First-principles data

antiperovskite Sc3InB (Pm-3m); the learned potential PET-MAD, at its own relaxed structure and not DFT's; volume after relaxation with a machine learning potential 20.57 A^3/atom; E_f (MLIP energies, MLIP-relaxed geometries) -0.508 eV atom⁻¹; energy relative to competing phases from a machine-learning potential at its own optimized geometries 57 meV/atom; vs lab value: volume = 18.96 Å³/atom (diffraction)